DFT results

## intermetallic NiAl5 (space group I4/mcm)
SevenNet-l3i5 (machine-learned potential) results
average volume per atom: 15.7 A^3/atom

## Ni6Ge2Si (space group P-62m), (0001) biaxial strain, ε = -2%
PBEsol results
average volume per atom: 11.4 A^3/atom

## intermetallic VAl2 (space group Cmmm)
LDA results
average volume per atom: 14.0 A^3/atom

## In2GaAlN4 (space group P-42m)
MS-B86bl results
average volume per atom: 13.3 A^3/atom

## In5Ga3N8 (space group Cm)
HISS results
average volume per atom: 13.5 A^3/atom

## Rb2AgRhF6 (rubidium silver rhodium fluoride) (space group Fm-3m)
HSE06 results
average volume per atom: 16.9 A^3/atom

## NbRu2 (space group Fd-3m)
SCAN results
average volume per atom: 15.2 A^3/atom

## SrZnO2 (strontium zinc oxide) (space group R-3m), under 12 GPa pressure
PET-OMAD-S (machine-learned potential) results
average volume per atom: 15.8 A^3/atom
measured: SrZnO2 (Pnma) at ambient pressure: volume 13.90 Å³/atom (diffraction)

## Na2LiTlI4 (sodium lithium thallium iodide) (space group Cmmm)
r2SCAN results
average volume per atom: 34.6 A^3/atom

## L10 VRh
r2SCAN results
average volume per atom: 13.4 A^3/atom
measured: volume 13.58 Å³/atom (diffraction)

## RhAsSe (space group P213), at 10 GPa
r2SCAN+rVV10 results
average volume per atom: 16.6 A^3/atom

## Nb2MoO8 (niobium molybdenum oxide) (space group Cm)
PBEsol results
average volume per atom: 13.9 A^3/atom